{"compound": "orthorhombic Bi2MoO6", "method": "r2SCAN", "cell volume per atom [Å^3/atom]": 14, "experiment": "volume 13.62 Å³/atom (diffraction)"}
{"compound": "orthorhombic AlEuInS4", "space_group": "Ama2, No. 40", "method": "r2SCAN+rVV10", "cell volume per atom [Å^3/atom]": 24}
{"compound": "cubic ordered CsMg0.5Hg0.5F3", "space_group": "Fm-3m, No. 225", "method": "r2SCAN+rVV10", "cell volume per atom [Å^3/atom]": 16}
{"compound": "BaFeSi4O10", "space_group": "P21212", "method": "r2SCAN+U", "cell volume per atom [Å^3/atom]": 14, "experiment": "volume 13.62 Å³/atom (diffraction)"}